r2SCAN+U+rVV10 shifted to the HSE06 gap run on RbCrSn2Cl8 (P-1) finished: onset of direct absorption at 1 per μm = 3.22 eV, theoretical onset above band gap = 0.32 eV, onset of direct absorption at 10 per μm = 4.51 eV, direct absorption at 589 nm = 0.00 per μm, efficiency of an ideal solar cell 0.5 μm thick by direct absorption = 1.8 %
DFT (r2SCAN) run on rock-salt praseodymium monoxide finished: colour CIELAB (L*) = 92, colour CIELAB (a*) = 1, colour CIELAB (b*) = 8, colour CIELAB (C*) = 8
DFT (r2SCAN) run on Ba4Ni (Fdd2) finished: magnetic moment = 0.03 μB/atom
r2SCAN+rVV10 run on NaI·2H2O (P-1) finished: hole mass (along [101]) = 1.6 m_e, hole mass (at 19° from [011]) = 37 m_e
r2SCAN+rVV10 run on C12H8N4O14Pr2 (C2/c) (remark: 4f levels left out) finished: gap slope with pressure = -130 meV/GPa, theoretical gap slope with log volume = 3.10 eV, theoretical least direct gap slope with log volume = 3.10 eV, hydrostatic bulk modulus = 23.8 GPa
r2SCAN+rVV10 run on C6H16N2O6 (P21) finished: volume = 8.0 Å³/atom [observed: volume = 8.25 Å³/atom (293 K, diffraction)]
DFT (r2SCAN) run on Cu4Si (I4/m) finished: interband ε2 (0.5 eV) = 88, interband ε2 (0.75 eV) = 50, interband ε2 (1 eV) = 25, interband ε2 (1.25 eV) = 11, interband ε2 (1.5 eV) = 7.0, interband ε2 (2 eV) = 6.3
DFT (r2SCAN) run on Zr2S (P63/mmc) finished: elastic constant (C11) = 188 GPa, elastic constant (C12) = 85.7 GPa, elastic constant (C13) = 79.1 GPa, elastic constant (C33) = 271 GPa, elastic constant (C44) = 80.4 GPa
DFT (r2SCAN) run on CoMnSi2 (P21) finished: elastic constant (C11) = 353 GPa, elastic constant (C12) = 127 GPa, elastic constant (C13) = 134 GPa, elastic constant (C22) = 395 GPa, elastic constant (C23) = 125 GPa, elastic constant (C33) = 344 GPa
DFT (r2SCAN) run on CuPtTi2 (P4/mmm) finished: formation energy = -0.55 eV/atom
hybrid DFT (HSE06) run on β-BaO8P2Zr finished: theoretical least direct gap = 5.76 eV, theoretical band gap with spin-orbit coupling = 5.66 eV
r2SCAN+rVV10 run on LaLi2NpTe4 (P2/m) finished: electron effective mass = 0.46 m_e